In4Ga2P3As3 (P3m1)
functional: LDA
remark: doubtful: the smearing may have much effect on the result; without LO-TO splitting
highest Γ-point phonon frequency: 360 cm⁻¹

rocksaline MoMgN2
functional: PBEsol
remark: without LO-TO splitting
highest Γ-point phonon frequency: 781 cm⁻¹

AgHg2AlTe4 (I-42m), at 6 GPa
functional: PBEsol
remark: without LO-TO splitting
highest Γ-point phonon frequency: 340 cm⁻¹

3R-CuLaO2, uniaxially strained by +3% along [11-20]
functional: PBEsol
remark: without LO-TO splitting
highest Γ-point phonon frequency: 646 cm⁻¹
experiment: unstrained CuLaO2 (3-layer polytype, R-3m): highest zone-centre phonon = 652 cm⁻¹ (powder, Raman)

MgRbSbCl6 (P312, trigonal)
functional: PBEsol
remark: without LO-TO splitting
highest Γ-point phonon frequency: 294 cm⁻¹

ZrNiF6 (Fm-3m, cubic)
functional: HSE06
remark: without LO-TO splitting
highest Γ-point phonon frequency: 669 cm⁻¹

CdNiRhSc (F-43m, cubic)
functional: r2SCAN
remark: without LO-TO splitting
highest Γ-point phonon frequency: 225 cm⁻¹

Ag3Pt (Pm-3m, cubic), uniaxially strained by +1% along [001]
functional: MACE-MPA-0 (machine-learned potential)
remark: without LO-TO splitting
highest Γ-point phonon frequency: 161 cm⁻¹

CrW5 (P4/mmm, tetragonal)
functional: HSE06
remark: without LO-TO splitting
highest Γ-point phonon frequency: 331 cm⁻¹

Mn5Ga (Cmmm)
functional: MACE-MPA-0 (machine-learned potential)
remark: doubtful: it relaxed to a cell whose proportions differ from the given one's by over 8%; without LO-TO splitting
highest Γ-point phonon frequency: 248 cm⁻¹

ordered Zn0.125Hg0.875S0.125Se0.875 (P3m1, trigonal)
functional: PET-MAD-S 1.6+D3(BJ) (machine-learned potential)
remark: without LO-TO splitting
highest Γ-point phonon frequency: 256 cm⁻¹

B3GaP4 (P3m1, trigonal)
functional: GFN1-xTB (tight binding)
remark: without LO-TO splitting
highest Γ-point phonon frequency: 729 cm⁻¹

YZrIr2Al (I-4m2)
functional: PET-OMat-S (machine-learned potential)
remark: without LO-TO splitting
highest Γ-point phonon frequency: 331 cm⁻¹

SrAl2S4 (strontium thioaluminate) (I422, tetragonal), (110) biaxial strain, ε = +1.6%
functional: PET-OMat-S (machine-learned potential)
remark: without LO-TO splitting
highest Γ-point phonon frequency: 487 cm⁻¹

Cu3Ir4 (R3, rhombohedral), at 20 gigapascals
functional: HSE12
remark: without LO-TO splitting
highest Γ-point phonon frequency: 262 cm⁻¹

TiRu2 (Cmmm)
functional: PBEsol
remark: without LO-TO splitting
highest Γ-point phonon frequency: 248 cm⁻¹